Calculations on Ni2RuTa [P4/mmm] with r²SCAN yield an atomic volume of 12.9 Å³ per atom. With r²SCAN, we obtain for FGa3O4 [Pnnm] a D_calc of 4.75 g cm⁻³ and a crystal binding energy relative to isolated atoms of 4.69 eV/atom. With r²SCAN, we obtain for BaO10V4 [C2/m] an atomic volume of 13.0 Å³ per atom. With evGW0, we obtain for CS6SiTl4 [P-1] a theoretical VBM–CBM gap of 2.78 eV. With r2SCAN+rVV10, we obtain for a (0001)-oriented surface of MoS2 [P-62c] an ionization potential of 5.82 eV. Experiment gives MoS2 (2H monolayer, P63/mmc) an ionisation energy of 6.02 eV (monolayer, UPS). With r2SCANh, we obtain for In15O48Pb2Y15 [P1] a formation energy per atom of -2.72 eV/atom. Calculations on Na6S5Se [P31m] with r2SCAN+rVV10 yield a formation energy per atom of -1.01 eV/atom. Calculations on B8 AlAs with r²SCAN yield a D_calc of 4.68 g cm⁻³, a formation energy ΔEcp relative to the most competing phases of 318 meV/atom, a crystal binding energy relative to isolated atoms of 3.54 eV/atom and a density of states at the Fermi level of 0.14 per eV per atom. In experiments on AlAs (F-43m), the cohesive energy is 3.78 eV per atom (bulk 3D crystal). In experiments on AlAs (zincblende, F-43m), the density is 3.717 g/cm³ (300 K).